InGaAlVAs₄ (Pm) (+0.8% uniaxial strain along [100]) was studied in HSE06 hybrid DFT, where its cell volume per atom equals 24.6 Å3/atom. Co₂HfSi₂ (I4/mmm) (+1.2% shear strain between [100] and [001]) was studied in MACE-MPA-0 (machine-learned potential), where its lowest zone-centre optic mode frequency (negative when imaginary) equals 100.7 cm^-1. Within DFT (PBEsol), V₂B₃ (Cmcm) (-2% biaxial strain in the (001) plane) is found to have an electronic DOS in a window of about ±0.2 eV centered on the Fermi energy of 0.373 states/eV per atom, a strain energy per atom of 14.82 meV/atom and a direction-averaged in-plane stress σ_ip (positive for tension) of -15.22 GPa. Ta₄Ni₅Ir₃ (C2/m) was studied in BEEF-vdW, where its enthalpy of formation equals -0.32 eV atom⁻¹. Within HSE06 hybrid DFT, Pd8Te (I4/mmm) (-2% uniaxial strain along [001]) is found to have a cell volume per atom of 15.4 Å3/atom. Within HSE06 hybrid DFT, LiRhF4 (Cmmm) (-1.2% uniaxial strain along [010]) is found to have a longest F bond length in the first coordination shell of 2.201 Å and a strain averaged over the two transverse directions of 0.122 %. Within HSE06 hybrid DFT, Cu₂SiS₃ (Imm2) (-2.25% biaxial strain in the (010) plane) is found to have a cell parameter a of 3.541 Å, a unit-cell parameter b of 11.18 Å, a c-axis length of 5.244 Å, a calculated density of 4.021 g cm⁻³, an average nearest-neighbor distance ⟨d_NN⟩ of 2.171 Å and a d_min(Si–first shell) of 2.081 Å. Experiment gives unstrained Cu2SiS3 (wurtzite, P63mc) a density of 3.81 g/cm³ (high-temperature modification). CaMgZnAl (F4̄3m) (at 4.5 GPa) was studied in r2SCAN meta-GGA (remark: without LO-TO splitting), where its top zone-centre optical mode equals 290 cm^-1. Pt₅Se₆Te₄ (P3m1) was studied in r2SCAN+SOC (remark: doubtful: it includes the strain energy of another functional's geometry), where its enthalpy of formation equals -0.39 eV atom⁻¹. Within optB88-vdW, MgHgO₂ (R3̄m) (at 16 GPa) is found to have a cell volume per atom of 12.1 Å3/atom. Ca₂MgPd₂ (Immm) was studied in HSE06 hybrid DFT, where its enthalpy of formation equals -0.74 eV atom⁻¹. Zr2SSe2Te (Cm) (-0.5% uniaxial strain along [010]) was studied in HSE06+D3(BJ), where its cell volume per atom equals 24.5 Å3/atom. Sc3BSn (Pm-3m) was studied in r2SCAN meta-GGA, where its cell volume per atom equals 20.2 Å3/atom. Measurements on Sc3BSn (Pm-3m) find a volume of 19.10 Å³/atom (diffraction). Within B3PW91, Ge₂STe (Cm) (+1.5% biaxial strain in the (100) plane) is found to have a calculated electronic band gap of 1.28 eV. Within HSE06 hybrid DFT, Ag₂SnGeAs₂ (P1) is found to have a calculated electronic band gap of 0.00 eV. CuIn2 (Fm-3m) was studied in DFT-LDA, where its enthalpy of formation equals -0.05 eV atom⁻¹. Within DFT (PBEsol), Mg₂Zn₃S₄Se (Imm2) is found to have a compression modulus of 67 GPa. RbCdIrBr₄Cl₂ (C2) (+1.2% biaxial strain in the (100) plane) was studied in optB88-vdW, where its strain energy per atom equals 0.557 meV/atom and its direction-averaged in-plane stress σ_ip (positive for tension) equals 0.211 GPa. SrLaYAg (P4mm) was studied in PET-OMat-S (machine-learned potential), where its compression modulus equals 25 GPa. Within HSE06 hybrid DFT, TaGe (P2₁3) is found to have an electronic DOS in a window of about ±0.2 eV centered on the Fermi energy of 0.271 states/eV per atom. Within HSE06 hybrid DFT, HfZr₃Au₂ (P4mm) (remark: without LO-TO splitting) is found to have a top zone-centre optical mode of 218 cm^-1. zinc-blende ZnSe (F-43m) (+3.38% shear strain between [110] and [001]) was studied in r2SCAN meta-GGA, where its calculated minimum direct band gap equals 1.762 eV. Experimentally, unstrained ZnSe (F-43m) has a band gap of 2.8 eV (bulk). NbVO₅ (Ama2) was studied in r2SCAN meta-GGA (remark: without LO-TO splitting), where its top zone-centre optical mode equals 1053 cm^-1. Cu₂ZnBr₄ (P4̄2m) was studied in HISS, where its m_e* equals 0.28 m₀.